Simulation summary

According to DFT-r2SCAN, half-Heusler PdSbSc has a lattice constant a of 6.348 Å, a mass per unit volume of 7.092 g/cm^3, an average nearest-neighbor distance of 2.749 Å, a minimum first-shell coordination distance d_min of Sc of 2.749 Å and a largest Sc–ligand distance in the first coordination shell of 2.749 Å.

According to DFT-r2SCAN, AsGe5Nb3 (space group C2) has a lattice constant a of 4.995 Å, a cell length b of 8.655 Å, a lattice parameter c of 6.760 Å, a mass per unit volume of 8.146 g/cm^3, an average nearest-neighbor distance of 2.649 Å and a β angle of the conventional unit cell of 90.49 deg.

At the DFT-r2SCAN level, half-Heusler AsCoTi (space group F-43m) (under an applied pressure of 4 GPa) shows a lattice constant a of 5.528 Å, a mass per unit volume of 7.146 g/cm^3, an average nearest-neighbor distance of 2.394 Å, a minimum first-shell coordination distance d_min of Co of 2.394 Å, a largest Co–ligand distance in the first coordination shell of 2.394 Å and a dilatation ΔV/V of -2.139 %.

According to DFT-PBEsol, MnP-type IrSi (space group Pnma) has a lattice constant a of 5.535 Å, a cell length b of 3.221 Å, a lattice parameter c of 6.276 Å, a mass per unit volume of 13.08 g/cm^3 and an average nearest-neighbor distance of 2.409 Å. As measured, IrSi (Pnma) has a = 5.546 Å (powder, on the paper's own axes) and a density of 13.1 g/cm³.

According to DFT-r2SCAN, Al4As4SZn (space group R3m) (biaxially strained by +1.6% in the (0001) plane) has a lattice constant a of 4.051 Å, a lattice parameter c of 48.19 Å, a mass per unit volume of 3.674 g/cm^3, an average nearest-neighbor distance of 2.418 Å, a minimum first-shell coordination distance d_min of Al of 2.284 Å and a largest Al–ligand distance in the first coordination shell of 2.473 Å.

According to DFT-r2SCAN, Pb7Se5Te2 (space group R-3m) has a lattice constant a of 4.441 Å, a lattice parameter c of 76.09 Å, a mass per unit volume of 8.053 g/cm^3 and an average nearest-neighbor distance of 3.128 Å.

At the r2SCAN+rVV10 level, MoO3-II (space group P21/m) (+1.5% uniaxial strain along [001]) shows a lattice constant a of 3.900 Å, a cell length b of 3.671 Å, a lattice parameter c of 7.182 Å, a mass per unit volume of 4.782 g/cm^3, an average nearest-neighbor distance of 1.755 Å and a minimum first-shell coordination distance d_min of O of 1.669 Å. Experimentally, MoO3 (P21/m) has a = 3.954, b = 3.687, c = 7.095 Å (on the paper's own axes). Experimentally, unstrained MoO3 (orthorhombic, Pnma) has a density of 4.69 g/cm³.

According to DFT-r2SCAN, MgSe (space group Cm) has a lattice constant a of 7.302 Å, a cell length b of 4.217 Å, a lattice parameter c of 10.53 Å, a mass per unit volume of 3.261 g/cm^3, an average nearest-neighbor distance of 2.574 Å and an average bond length from Mg to its 4 closest atoms of 2.575 Å. Experiment gives MgSe (rock salt, Fm-3m) a density of 4.21 g/cm³.

At the DFT-PBEsol level, orthorhombic AgCNS (space group Pnnm) shows a lattice constant a of 6.886 Å, a cell length b of 11.23 Å, a lattice parameter c of 4.090 Å, a mass per unit volume of 3.485 g/cm^3, an average nearest-neighbor distance of 1.534 Å and an average Ag nearest-neighbor distance of 2.134 Å. In experiments on it, a = 7.043, b = 11.219, c = 4.083 Å (diffraction, on the paper's own axes). In experiments on AgCNS (C2/c), the density is 3.746 g/cm³.

At the DFT-r2SCAN level, PdPt6Ti (space group P4/mmm) shows a lattice constant a of 5.557 Å, a lattice parameter c of 3.909 Å, a mass per unit volume of 18.23 g/cm^3, an average nearest-neighbor distance of 2.748 Å, a minimum first-shell coordination distance d_min of Pt of 2.730 Å and a largest Pt–ligand distance in the first coordination shell of 2.827 Å.

At the DFT-r2SCAN level, Ba3MoO6 (space group C2/m) (biaxially strained by -0.75% in the (001) plane) shows a lattice constant a of 10.43 Å, a cell length b of 6.045 Å, a lattice parameter c of 6.332 Å, a mass per unit volume of 5.980 g/cm^3, an average nearest-neighbor distance of 2.141 Å and a minimum first-shell coordination distance d_min of O of 1.929 Å.

At the DFT-r2SCAN level, BTa (space group Cmcm) (biaxially strained by +0.8% in the (001) plane) shows a lattice constant a of 3.303 Å, a cell length b of 8.756 Å, a lattice parameter c of 3.141 Å, a mass per unit volume of 14.02 g/cm^3, an average nearest-neighbor distance of 2.141 Å and a minimum first-shell coordination distance d_min of Ta of 2.400 Å. When BTa (Cmcm) is measured, a = 3.279, b = 8.67, c = 3.155 Å (polycrystal, X-ray diffraction, on the paper's own axes). When unstrained BTa (CrB type, Cmcm) is measured, the density is 14 g/cm³ (pycnometer).

At the DFT-r2SCAN level, Ga5P3Sb2 (space group R3m) (+3% biaxial strain in the (11-20) plane) shows a lattice constant a of 4.128 Å, a lattice parameter c of 51.19 Å, a mass per unit volume of 4.622 g/cm^3, an average nearest-neighbor distance of 2.466 Å, a minimum first-shell coordination distance d_min of P of 2.396 Å and a largest P–ligand distance in the first coordination shell of 2.517 Å.

At the DFT-HSE06 level, antiferrodistortive O3SrTi shows a lattice constant a of 5.504 Å, a lattice parameter c of 7.796 Å, a mass per unit volume of 5.161 g/cm^3, an average nearest-neighbor distance of 2.095 Å and an average bond length from Ti to its 6 closest atoms of 1.949 Å. Measurements on it find a = 5.51, c = 7.798 Å (tetragonal, below 105 K). Measurements on O3SrTi (cubic perovskite, Pm-3m) find a density of 5.116 g/cm³ (X-ray density).

At the DFT-r2SCAN level, In2BP3 (space group I-4m2) (-0.5% biaxial strain in the (001) plane) shows a lattice constant a of 3.751 Å, a lattice parameter c of 17.29 Å, a mass per unit volume of 4.550 g/cm^3, an average nearest-neighbor distance of 2.312 Å, a minimum first-shell coordination distance d_min of B of 2.144 Å and a largest B–ligand distance in the first coordination shell of 2.144 Å.

According to DFT-r2SCAN, CaScZn4 (space group Pmmm) (biaxially strained by +2% in the (001) plane) has a lattice constant a of 3.405 Å, a cell length b of 4.480 Å, a lattice parameter c of 7.612 Å, a mass per unit volume of 4.956 g/cm^3, an average nearest-neighbor distance of 2.681 Å and a minimum first-shell coordination distance d_min of Ca of 3.098 Å.